Computed values

zinc-blende SiGe [F-43m] by PET-OMat-S (machine-learned potential) -> mean atomic volume 22.0 Å^3/atom
Li3Fe3TeO8 [R-3m], +0.8% uniaxial strain along [0001] by CHGNet 0.3.0 (machine-learned potential) -> mean atomic volume 11.0 Å^3/atom
tetragonal CsO2, -1% biaxial strain in the (001) plane by PBEsol -> mean atomic volume 21.8 Å^3/atom; vs lab value: unstrained CsO2 (I4/mmm): volume 24.55 Å³/atom (diffraction)
C5Nb3W3 [Cm] by PBE -> mean atomic volume 11.7 Å^3/atom